| Crystal | Space group | Case | Method | Remark | Heat of formation [eV per atom] | expt. |
|---|---|---|---|---|---|---|
| Bi₂Mg₆N | Fm3̄m | - | PET-MAD-S 1.6 (machine-learned potential) | - | -0.39 | - |
| NbAlO₄ | C2/c | - | r2SCAN | - | -3.03 | - |
| Ir4Co8NiPt | C2 | - | PBEsol | doubtful: it relaxed to a cell whose proportions differ from the given one's by over 8% | 0.02 | - |
| TiZr₂HfS₈ | C222 | - | LDA | doubtful: it includes the strain energy of another functional's geometry | -1.49 | - |
| Ag₅ScY₄ | P4/mmm | - | PET-OMAD-S (machine-learned potential) | - | -0.33 | - |
| Th3Pt4 | R-3 | - | PET-OMat-S (machine-learned potential) | - | -1.22 | - |
| Ga₂WNb₅ | P4̄m2 | - | LAK | doubtful: it includes the strain energy of another functional's geometry | -0.14 | - |
| Li3Ta2NbCo3Al3 | Imm2 | - | r2SCAN | - | -0.31 | - |
| Co₃Ti₂Y | P4/mmm | - | HSE06 | doubtful: it includes the strain energy of another functional's geometry | -0.07 | - |
| Sn6GaBi | P4/mmm | - | PBEsol+D3 | doubtful: it includes the strain energy of another functional's geometry | 0.02 | - |
| Cd₄S₂SeTe | Amm2 | - | r2SCAN | - | -0.70 | - |
| Mg2Al3InTe8 | Pm | - | WC | doubtful: it includes the strain energy of another functional's geometry | -0.47 | - |
| RuOs₄CrV₆ | Imm2 | - | PET-OMat-S (machine-learned potential) | - | -0.28 | - |
| Ga₂YLaO₆ | R32 | - | r2SCAN | - | -2.94 | - |
| rhombohedral LaFeO3 | R-3c | - | r2SCAN | - | -2.77 | LaFeO3 (Pnma): formation enthalpy = -1374 kJ/mol (298 K) |
| SnPd₄Mg₅ | P4/mmm | - | HSE06 | doubtful: it includes the strain energy of another functional's geometry | -0.73 | - |
| GaSrSiH | P3m1 | - | PET-MAD-S 1.6 (machine-learned potential) | - | -0.51 | - |
| GaAlPt₂Mg | Fmm2 | - | WC | doubtful: it includes the strain energy of another functional's geometry | -0.75 | - |
| RhLa₂CaS₅O | P1 | - | PBEsol | - | -1.77 | - |
| Cu₆SrBaO₈ | Immm | - | r2SCAN+D4 | doubtful: it includes the strain energy of another functional's geometry | -1.32 | - |
| Mg2NiAl3 | P63/mmc | - | MS-B86bl | doubtful: it includes the strain energy of another functional's geometry | -0.23 | - |
| BaSrPt2Al3 | Cm | - | rev-vdW-DF2 | doubtful: it includes the strain energy of another functional's geometry | -0.79 | - |
| spinel CdIn2O4 | Fd-3m | - | HSE06 | - | -1.50 | - |
| Zn₂BaSb₂ | P4/nmm | - | PET-OMat-S (machine-learned potential) | - | -0.46 | - |
| Ni₂Co₃Fe | P1̄ | - | PBEsol | - | 0.00 | - |
| CoPt2Ni3 | P3m1 | - | PET-OMat-S (machine-learned potential) | - | 0.01 | - |
| RbBr2Cl | Cm | - | r2SCAN | doubtful: it includes the strain energy of another functional's geometry | -1.20 | - |
| Al₅Ni₄Ru | P4/m | - | r2SCAN | doubtful: it includes the strain energy of another functional's geometry | -0.71 | - |
| Ba2AgO3 | Immm | - | HSE06 | - | -1.80 | - |
| GaZnIr₂ | P4/mmm | - | MACE-MPA-0 (machine-learned potential) | - | -0.33 | - |
| AuKTe | P6₃/mmc | - | SevenNet-l3i5 (machine-learned potential) | - | -0.70 | - |
| LaPtI | P-3m1 | sheet, 1 layer | r2SCAN+D3(BJ) | - | -1.53 | - |